Q: What does DFT-PBE give for L12 TiZn3 (space group Pm-3m)?
A: The density of states N(E) averaged over approximately EF ± 0.2 eV is 0.805 states/eV per atom and the average Fermi velocity is 3.561 10⁵ m/s.

Q: What does DFT-r2SCAN give for Ta₂RuAl (space group I4/mmm, no. 139)?
A: The density of states N(E) averaged over approximately EF ± 0.2 eV is 0.972 states/eV per atom, the average Fermi velocity is 4.059 10⁵ m/s, the isotropically averaged Drude plasma energy is 5.706 eV, the unscreened plasma energy in the basal plane is 5.702 eV, the intraband plasma frequency ωp (E ∥ c) is 5.715 eV and the ρ0λ averaged over transport directions is 7.561 10⁻¹⁶ Ω m².

Q: What does WC give for NiCoSi₂ (space group P4/mmm, no. 123) (at the lattice parameters of RuCoSi₂)?
A: The density of states N(E) averaged over approximately EF ± 0.2 eV is 0.612 states/eV per atom and the average Fermi velocity is 3.886 10⁵ m/s.

Task: estimate the DFT-PBEsol result for HfVNbN₃ (space group I4mm, no. 107) (at the lattice parameters of HfTiNbN₃).
Answer: density of states N(E) averaged over approximately EF ± 0.2 eV 0.556 states/eV per atom

Task: estimate the DFT-PBEsol result for TiRhAl₂ (space group P6̄m2, no. 187).
Answer: density of states N(E) averaged over approximately EF ± 0.2 eV 0.813 states/eV per atom, average Fermi velocity 3.347 10⁵ m/s, polycrystalline shear modulus in the Voigt-Reuss-Hill approximation 75.61 GPa, VRH Young's modulus 191.8 GPa, stiffness matrix element C11 205.3 GPa and stiffness matrix element C12 80.09 GPa

Task: estimate the revPBE result for HfMoSi (space group P3m1, no. 156).
Answer: density of states N(E) averaged over approximately EF ± 0.2 eV 0.518 states/eV per atom and average Fermi velocity 4.230 10⁵ m/s

Task: estimate the DFT-PBEsol result for W₂RuCu (space group I4/mmm, no. 139) (at the lattice parameters of Ta₂RuCu).
Answer: density of states N(E) averaged over approximately EF ± 0.2 eV 0.966 states/eV per atom, average Fermi velocity 3.347 10⁵ m/s, isotropically averaged Drude plasma energy 4.954 eV, unscreened plasma energy in the basal plane 5.095 eV, intraband plasma frequency ωp (E ∥ c) 4.660 eV and ρ0λ averaged over transport directions 9.164 10⁻¹⁶ Ω m²

Experiment gives NbN (Fm-3m) a plasma energy of 10.6 eV (film, ellipsometry), a plasma energy of 7.17 eV (film, 295 K, Drude-Lorentz fit to published optical spectra) and a plasma energy of 8.89 eV (film, Drude-Lorentz fit to a published dielectric function).
Task: estimate the AM05 result for delta′-NbN (space group P6₃/mmc, no. 194) ((0001) biaxial strain, ε = +2.4%).
Answer: density of states N(E) averaged over approximately EF ± 0.2 eV 0.244 states/eV per atom, average Fermi velocity 4.886 10⁵ m/s, isotropically averaged Drude plasma energy 3.844 eV, unscreened plasma energy in the basal plane 3.589 eV, intraband plasma frequency ωp (E ∥ c) 4.307 eV and ρ0λ averaged over transport directions 17.25 10⁻¹⁶ Ω m²

Task: estimate the DFT-r2SCAN result for fcc Ag (pressurized to 1.5 GPa) (remark: doubtful).
Answer: density of states N(E) averaged over approximately EF ± 0.2 eV 0.255 states/eV per atom

Task: estimate the DFT-PBE result for Ge₂SiC (space group P4̄m2, no. 115) ((001) biaxial strain, ε = +1.5%).
Answer: density of states N(E) averaged over approximately EF ± 0.2 eV 0.062 states/eV per atom, ΔE vs. the undeformed cell 4.373 meV atom⁻¹ and mean in-plane stress σ∥ (positive = tensile) 2.771 GPa

Task: estimate the DFT-PBEsol result for B2 RuGa.
Answer: density of states N(E) averaged over approximately EF ± 0.2 eV 0.890 states/eV per atom, average Fermi velocity 4.819 10⁵ m/s, polycrystalline shear modulus in the Voigt-Reuss-Hill approximation 103.0 GPa, VRH Young's modulus 268.7 GPa, stiffness matrix element C11 330.9 GPa and stiffness matrix element C12 176.8 GPa

Task: estimate the DFT-PBE result for ordered Ta₀.₅Nb₀.₅C (space group P3̄m1, no. 164).
Answer: density of states N(E) averaged over approximately EF ± 0.2 eV 0.440 states/eV per atom and average Fermi velocity 4.238 10⁵ m/s

Q: What does DFT-PBE give for C15 ScAl₂ (space group Fd3̄m, no. 227)?
A: The density of states N(E) averaged over approximately EF ± 0.2 eV is 0.607 states/eV per atom.

Task: estimate the PW91 result for HfWNbC3 (space group P3m1).
Answer: density of states N(E) averaged over approximately EF ± 0.2 eV 0.348 states/eV per atom

Q: What does PW91 give for HfTaN₂ (space group P6̄m2, no. 187)?
A: The density of states N(E) averaged over approximately EF ± 0.2 eV is 0.322 states/eV per atom and the average Fermi velocity is 4.922 10⁵ m/s.

Task: estimate the DFT-PBE result for HfMoN2 (space group P-6m2) (on the lattice of HfNbN2).
Answer: density of states N(E) averaged over approximately EF ± 0.2 eV 0.630 states/eV per atom and average Fermi velocity 2.912 10⁵ m/s

Q: What does DFT-r2SCAN give for Ti2TaWN2 (space group P4mm)?
A: The density of states N(E) averaged over approximately EF ± 0.2 eV is 0.787 states/eV per atom.

As measured, unstrained TiN (Fm-3m) has a plasma energy of 7 eV.
Q: What does DFT-PBEsol give for rock-salt TiN (space group Fm-3m) (+3.6% uniaxial strain along [001])?
A: The density of states N(E) averaged over approximately EF ± 0.2 eV is 0.416 states/eV per atom, the average Fermi velocity is 7.089 10⁵ m/s, the isotropically averaged Drude plasma energy is 7.775 eV, the unscreened plasma energy in the basal plane is 7.902 eV, the intraband plasma frequency ωp (E ∥ c) is 7.515 eV and the ρ0λ averaged over transport directions is 5.980 10⁻¹⁶ Ω m².

Task: estimate the DFT (LDA) result for A15 V₃Ge (at the lattice parameters of V₃Si).
Answer: density of states N(E) averaged over approximately EF ± 0.2 eV 1.475 states/eV per atom and maximum local spin moment 0.000 Bohr magnetons

Q: What does DFT-PBE give for Nb₂IrCu (space group Pmm2, no. 25)?
A: The density of states N(E) averaged over approximately EF ± 0.2 eV is 0.862 states/eV per atom and the average Fermi velocity is 3.239 10⁵ m/s.

Task: estimate the DFT (LDA) result for MgCuO₂ (space group R3m, no. 160).
Answer: density of states N(E) averaged over approximately EF ± 0.2 eV 0.721 states/eV per atom and average Fermi velocity 2.006 10⁵ m/s

Experimentally, Rb (Im-3m) at ambient pressure has a plasma energy of 3.65 eV (from optical plasma edge, core polarisation neglected).
Q: What does AM05 give for bcc Rb (pressurized to 4.5 GPa)?
A: The density of states N(E) averaged over approximately EF ± 0.2 eV is 0.931 states/eV per atom, the average Fermi velocity is 5.729 10⁵ m/s, the isotropically averaged Drude plasma energy is 4.138 eV and the ρ0λ averaged over transport directions is 17.38 10⁻¹⁶ Ω m².

Q: What does DFT-PBE give for ordered TiNb₀.₅Ta₀.₅N₂ (space group Cmmm, no. 65)?
A: The density of states N(E) averaged over approximately EF ± 0.2 eV is 0.428 states/eV per atom.

Task: estimate the DFT-r2SCAN result for body-centered cubic Nb (pressurized to 8 GPa).
Answer: density of states N(E) averaged over approximately EF ± 0.2 eV 1.418 states/eV per atom and average Fermi velocity 6.002 10⁵ m/s